| Crystal | Symmetry | Case | Functional | Remark | Result | experiment |
|---|---|---|---|---|---|---|
| β-tellurium trioxide | - | Te-site Hf, sublattice concentration 1/8 | r2SCAN | - | unit-cell edge length a 4.994 Å; lattice parameter c 13.30 Å; average nearest-neighbor distance at the 6-coordinate dopant site 2.039 Å; relative change in mean atomic volume 3.706 % | - |
| Sn3Se3S | - | two-dimensional structure | WC | - | valence band maximum below the vacuum level 5.0 eV | - |
| Al2BP2As | P3m1 | Al-site Pb (site 4 of 4), sublattice concentration 1/16 | LDA | doubtful: it includes the strain energy of another functional's geometry | substitutional energy 2.7 eV | - |
| Pb5SSe3Te(010) slab | Cm | 6.5 Å thick | r2SCAN | - | valence band maximum below the vacuum level 4.7 eV | - |
| Mg2Ge3O8 | C2/m | - | WC | - | formation energy from the elements -2.1 eV/atom | - |
| Ga5Al3N6As2 | P3m1 | neutral As-on-Ga antisite defect (site 5 of 5), 48-atom host supercell | LDA | - | DOS within ~0.4 eV of E_F 0.091 states/eV per atom | - |
| Rb2As3 | Fmmm | neutral missing Rb atom (8-fold site), 30-atom supercell, Rb-rich conditions | AM05 | doubtful: it includes the strain energy of another functional's geometry | E_form 1.8 eV | - |
| Cu14ZnIn | P4/mmm | - | HSE06 | - | DOS within ~0.4 eV of E_F 0.223 states/eV per atom | - |
| wurtz-stannite AgCd2GaSe4 | - | - | TM | - | theoretical band gap 0.7 eV | band gap 1.7 eV (293 K, optical absorption edge) |
| Sc2ZrAl6 | P6/mmm | - | BLYP | - | DOS within ~0.4 eV of E_F 0.385 states/eV per atom | - |
| ScSH(11-20) slab | P-6m2 | 5.2 Å thick | r2SCAN | - | valence band maximum below the vacuum level 4.9 eV | - |
| NiIn4 | R-3m | In-site Zn (12-fold site), sublattice concentration 1/28 | r2SCAN+rVV10 | - | DOS within ~0.4 eV of E_F 0.426 states/eV per atom | - |